TaNb3N4 (space group P3m1) by PET-OMAD-S (machine-learned potential) → bulk modulus 241 GPa
Cd₂STe (space group P6₃mc, hexagonal), 50% unlike-species pairs, P3m1 ordering by PET-MAD-S 1.6 (machine-learned potential) → volume 30.0 Å³ per atom
Ge3Si5 (space group Amm2), +2% biaxial strain in the (100) plane, other dimensions held by GFN1-xTB (tight binding) → lowest optical phonon at the zone centre (negative if imaginary) 70.73 cm⁻¹
hcp Ti by r2SCAN meta-GGA → density of states within about 0.2 eV of the Fermi level 0.913 states/eV per atom
PbSi₃Ge₄ (space group P3m1, trigonal) by rSCAN (remark: doubtful: it includes the strain energy of another functional's geometry) → energy of formation 0.15 eV per atom
CdO (space group P4₂/mnm, tetragonal) by DFT (PBEsol) → volume 17.0 Å³ per atom [measured: CdO (Fm-3m): volume = 12.94 Å³/atom (diffraction)]
Cs2AuCuO4 (space group Amm2) by SevenNet-0 (machine-learned potential) → lowest optical phonon at the zone centre (negative if imaginary) 40.98 cm⁻¹
Cd2SSe (space group P3m1) by GW (G0W0@PBE) → calculated band gap 1.52 eV
YInGeSiO7 (space group P1), +1% biaxial strain in the (001) plane by DFT (PBE) → longest distance from Ge to its first shell of neighbours 1.773 Å, strain normal to the (001) plane -0.915 %
SnTiPbSrO₆ (space group Pmm2, orthorhombic) by DFT (PBE) → calculated band gap 2.70 eV
Zn₂Mg₅O₇ (space group C2/m, monoclinic) by optB86b-vdW → mean electron mass 0.32 electron masses
Cd₅Mg₃O₈ (space group Pm, monoclinic) by SevenNet-0 (machine-learned potential) → bulk modulus 98 GPa
Al₃CuEr₂ (space group R3̄m, rhombohedral), +0.8% strain applied along the [0001] axis by SevenNet-0 (machine-learned potential) → volume 19.0 Å³ per atom
HgKCl₃ (space group Pm3̄m, cubic), P = 0.5 GPa by r2SCAN meta-GGA (remark: doubtful: the gap is so narrow that the bands may be crossed or inverted) → calculated smallest direct gap 1.649 eV
GeTi₂O₆ (space group C2, monoclinic) by rigid-ion Morse (force field) (remark: doubtful) → shear modulus (Hill average) 18.61 GPa, Young's modulus (Hill average) 52.44 GPa, Poisson's ratio (Hill average) 0.409, longitudinal speed of sound in a polycrystal 6.765 km/s, transverse speed of sound in a polycrystal 2.655 km/s, elastic Debye temperature 338.9 K
P (space group Cmce, orthorhombic), P = 2 GPa by PBE+D3(BJ) → density of states within about 0.4 eV of the Fermi level 0.123 states/eV per atom